{"compound": "orthorhombic gadolinium ferrite", "method": "HSEsol", "elastic constant C33 [GPa]": 320, "elastic constant C44 [GPa]": 97.8, "elastic constant C66 [GPa]": 123}
{"compound": "manganese(II) tungstate", "space_group": "P2/c, monoclinic", "method": "SCAN", "elastic constant C33 [GPa]": 281, "elastic constant C44 [GPa]": 65.3, "elastic constant C66 [GPa]": 36.5}
{"compound": "TbIG", "space_group": "Ia3̄d, cubic", "method": "PBE+D3", "elastic constant C33 [GPa]": 246, "elastic constant C44 [GPa]": 67.3, "elastic constant C66 [GPa]": 67.3}
{"compound": "barium magnesium tetrafluoride", "space_group": "Cmc2₁, orthorhombic", "method": "B3LYP", "elastic constant C33 [GPa]": 97.9, "elastic constant C44 [GPa]": 21.4, "elastic constant C66 [GPa]": 29.9}
{"compound": "AlB2-type hafnium diboride", "method": "SCAN", "elastic constant C33 [GPa]": 463, "elastic constant C44 [GPa]": 269, "elastic constant C66 [GPa]": 277}
{"compound": "rutile magnesium difluoride", "measured": "C33 199 GPa (tetragonal, single crystal, 298 K), C44 55.2 GPa (single crystal, 298 K, ultrasonic pulse), C66 95.6 GPa (single crystal, 300 K)", "method": "vdW-DF3-opt2", "elastic constant C33 [GPa]": 198, "elastic constant C44 [GPa]": 53.3, "elastic constant C66 [GPa]": 95.3}
{"compound": "calcium difluoride", "space_group": "Fm3̄m, cubic", "measured": "C44 34 GPa, C66 33.8 GPa (fluorite, single crystal)", "method": "r2SCAN+rVV10", "elastic constant C33 [GPa]": 176, "elastic constant C44 [GPa]": 36.6, "elastic constant C66 [GPa]": 36.6}
{"compound": "rock-salt EuSe", "space_group": "Fm-3m", "measured": "C44 22.8 GPa (NaCl type, single crystal)", "method": "DFT-LDA", "elastic constant C33 [GPa]": 159, "elastic constant C44 [GPa]": 24.9, "elastic constant C66 [GPa]": 24.9}
{"compound": "NaCl-type caesium fluoride", "measured": "C44 7.75 GPa (300 K)", "method": "DFT-LDA", "elastic constant C33 [GPa]": 66.9, "elastic constant C44 [GPa]": 7.1, "elastic constant C66 [GPa]": 7.1}
{"compound": "fayalite (ferrous orthosilicate)", "method": "HSE06+D3", "remark": "D3 may have made this false", "elastic constant C33 [GPa]": 281, "elastic constant C44 [GPa]": 48.9, "elastic constant C66 [GPa]": 33.1}
{"compound": "Cu₂Y", "space_group": "Imma, orthorhombic", "method": "rVV10", "elastic constant C33 [GPa]": 121, "elastic constant C44 [GPa]": 18.0, "elastic constant C66 [GPa]": 18.0}
{"compound": "rutile manganese difluoride", "measured": "C33 167.6 GPa (rutile, single crystal, resonance frequency), C44 30.9 GPa (295 K, average of earlier room-temperature measurements), C66 74.42 GPa (single crystal, 200 K, ultrasonic velocity)", "method": "revPBE", "elastic constant C33 [GPa]": 140, "elastic constant C44 [GPa]": 24.8, "elastic constant C66 [GPa]": 56.1}
{"compound": "zinc-blende CdTe", "space_group": "F-43m", "measured": "C44 20.4 GPa (cubic)", "method": "GGA-PBE", "elastic constant C33 [GPa]": 46.1, "elastic constant C44 [GPa]": 18.6, "elastic constant C66 [GPa]": 18.6}
{"compound": "BaFeSi4O10", "space_group": "P4/ncc", "method": "optB88-vdW", "elastic constant C33 [GPa]": 95.7, "elastic constant C44 [GPa]": 19.7, "elastic constant C66 [GPa]": 41.2}
{"compound": "rock-salt sodium fluoride", "measured": "C44 28.1 GPa (295 K)", "method": "PBE0", "elastic constant C33 [GPa]": 102, "elastic constant C44 [GPa]": 28.8, "elastic constant C66 [GPa]": 28.8}
{"compound": "fluorite-type SrCl2", "space_group": "Fm-3m", "measured": "C44 9.72 GPa (195 K, ultrasonic pulse echo)", "method": "BLYP", "elastic constant C33 [GPa]": 63.1, "elastic constant C44 [GPa]": 7.3, "elastic constant C66 [GPa]": 7.3}
{"compound": "alpha-cobalt metal", "space_group": "P6₃/mmc, hexagonal", "measured": "C33 358.1 GPa (hcp, single crystal, 298 K), C44 75 GPa (hexagonal, single crystal), C66 71 GPa (hexagonal, single crystal)", "method": "PBE+D3", "elastic constant C33 [GPa]": 450, "elastic constant C44 [GPa]": 108, "elastic constant C66 [GPa]": 106}
{"compound": "ytterbium monophosphide", "space_group": "Fm3̄m, cubic", "measured": "C44 62 GPa (NaCl structure, single crystal, Brillouin scattering)", "method": "vdW-DF-cx", "elastic constant C33 [GPa]": 189, "elastic constant C44 [GPa]": 25.5, "elastic constant C66 [GPa]": 25.5}
{"compound": "Ti5Si3", "space_group": "P63/mcm", "measured": "C33 268 GPa (hexagonal Ti5Si3, 298 K), C44 93 GPa (hexagonal Ti5Si3, 298 K), C66 89.3 GPa (single crystal, rectangular parallelepiped resonance)", "method": "r²SCAN", "elastic constant C33 [GPa]": 284, "elastic constant C44 [GPa]": 102, "elastic constant C66 [GPa]": 92.4}
{"compound": "rock-salt titanium mononitride", "measured": "C44 163 GPa (cubic)", "method": "GGA-PBE", "elastic constant C33 [GPa]": 583, "elastic constant C44 [GPa]": 164, "elastic constant C66 [GPa]": 164}
{"compound": "hcp magnesium metal", "measured": "C33 61.6 GPa (single crystal, 298 K), C44 16.8 GPa (hexagonal, single crystal), C66 16.9 GPa (hexagonal, single crystal, 298 K)", "method": "r2SCAN0", "elastic constant C33 [GPa]": 84.0, "elastic constant C44 [GPa]": 28.6, "elastic constant C66 [GPa]": 25.5}
{"compound": "filled skutterudite Fe₄LaSb₁₂", "method": "RPBE", "elastic constant C33 [GPa]": 178, "elastic constant C44 [GPa]": 44.4, "elastic constant C66 [GPa]": 44.4}
{"compound": "manganese(II) metasilicate clinopyroxene", "method": "vdW-DF2", "elastic constant C33 [GPa]": 234, "elastic constant C44 [GPa]": 50.9, "elastic constant C66 [GPa]": 30.2}
{"compound": "triclinic copper(II) tungstate", "method": "r2SCAN+U", "elastic constant C33 [GPa]": 199, "elastic constant C44 [GPa]": 78.4, "elastic constant C66 [GPa]": 74.6}